Computed values

VAgK2S4 in Fddd, orthorhombic was studied in r²SCAN+D4, where its energy of formation equals -1.1 eV per atom.
Within BLYP, In4P6S18 in P2_1/c, monoclinic (remark: it relaxed far from the starting structure) is found to have a lattice constant a of 12.618 Å, a lattice constant b of 10.946 Å, a lattice constant c of 19.090 Å and a cell angle β of 100.99 degrees.
Cu3Au-type Pt3Sc was studied in AM05, where its net moment equals 0.0 μB per atom.
olivine-type Al2BeO4 was studied in B3LYP, where its electronic permittivity equals 2.93.
magnetoplumbite (Fe12PbO19) was studied in PBE0, where its theoretical least direct gap equals 3.89 eV.
seligmannite (CuPbAsS3) was studied in optB88-vdW, where its energy of formation equals -0.4 eV per atom.
MnBi2Te4 in R-3m, rhombohedral was studied in r2SCAN, where its isotropic Young's modulus equals 34.5 GPa, its isotropic Poisson's ratio equals 0.255, its elastic constant C11 equals 64.0 GPa, its elastic constant C12 equals 20.9 GPa, its elastic constant C13 equals 12.0 GPa and its elastic constant C33 equals 23.1 GPa.
Within PBE0, SnCu2Tl2S4 in Ibam, orthorhombic is found to have a lattice constant a of 5.385 Å, a lattice constant b of 11.477 Å and a lattice constant c of 13.624 Å. In experiments on it, a = 5.379, b = 11.268, c = 13.413 Å (175 K, diffraction, on the paper's own axes).